DFT results

* In3NAs2 in Immm: PBE cell length a 3.525 Å, b-axis lattice constant 5.493 Å, unit-cell edge length c 12.52 Å, mass per unit volume 6.964 g/cm³, nearest-neighbor distance averaged over all atoms 2.572 Å
* wurtzite InAs in P63mc, -3% biaxial strain in the (0001) plane: GFN1-xTB (tight binding) (remark: without LO-TO splitting) highest-frequency Γ mode without LO–TO splitting 245 cm^-1; vs measured: InAs (P63mc): highest zone-centre phonon = 217.2 cm⁻¹ (nanostructure, 78 K, Raman scattering)
* ZnHgSSe in P3m1, at 0.5 GPa: GLLB-SC m_e* 0.08 mₑ
* Bi3SbSe6 in R3m: LDA computed band-gap energy 0.00 eV
* tin nitride (Sn3N4) in P63/m, P = 20 GPa: PET-MAD-S 1.6 (machine-learned potential) volume 14.7 Å3/atom
* HfVSe2Te2, sheet, -1% uniaxial strain along a shortest lattice vector: PBE net magnetic moment μ 0.23 μB/atom
* YNbO4 in P21/c, -2.4% uniaxial strain along [001]: PBE (remark: doubtful: the differences between the cells may be largely numerical noise or rounding) m_e* 0.69 mₑ
* Zr3HfO8 in Amm2, ε_biax = +1% in the (010) plane: r2SCAN volume 11.4 Å3/atom
* Fe6GeSi in P4/mmm, ε_biax = +2% in the (001) plane: SevenNet-0 (machine-learned potential) strain energy 3.846 meV atom⁻¹, average in-plane stress (tensile positive) 2.521 GPa
* zinc-blende mercury selenide in F-43m, (001)-plane biaxial strain: +2.4%, cell clamped out of plane: Stillinger-Weber (force field) lowest Γ-point phonon frequency excluding acoustic modes (imaginary reported as negative) 206.1 cm^-1
* Zr5HfN6 in P-6m2, ε_biax = -1% in the (10-10) plane: r2SCAN computed band-gap energy 0.00 eV
* TiNb3Ta2C6 in Pm, uniaxial ε_[010] = -3.6%, ε_⊥ = 0: LDA density of states N(E) averaged over approximately E_F ± 0.4 eV 0.331 states/eV per atom